Simulation summary

Within DFT (r2SCAN), WCo<sub>3</sub>Ge<sub>4</sub> in R3 is found to have a volume per atom of 13.4 Å³/atom. ordered Hg<sub>0.5</sub>Cd<sub>0.5</sub>Te in R3m was studied in r2SCAN+rVV10, where its bulk modulus B<sub>0</sub> equals 43 GPa. Within DFT (PBEsol), lanthanum magnesium titanate (La<sub>2</sub>MgTiO<sub>6</sub>) in P2<sub>1</sub>/c is found to have a volume per atom of 12.1 Å³/atom. When La2MgTiO6 (P21/c) is measured, the volume is 12.10 Å³/atom (diffraction). Within DFT (r2SCAN), CsZr<sub>14</sub>Ga<sub>4</sub>Si<sub>8</sub>Sb<sub>2</sub> in Immm is found to have a heat of formation of -0.89 eV/atom. Ra<sub>2</sub>Ba<sub>2</sub>O(O<sub>2</sub>)<sub>3</sub> in P4/nmm was studied in hybrid DFT (HSE06), where its theoretical VBM–CBM gap equals 3.14 eV. Within r2SCAN+D4, GeMoSi<sub>2</sub>Te<sub>3</sub>O<sub>2</sub>F<sub>16</sub> in C2 is found to have a heat of formation of -2.55 eV/atom. BeAl<sub>14</sub>SiC<sub>12</sub> in Cm was studied in SCAN, where its volume per atom equals 11.1 Å³/atom. Mn3Ru6Sn2Sb in P-3m1 was studied in DFT (r2SCAN), where its bulk modulus B<sub>0</sub> equals 207 GPa.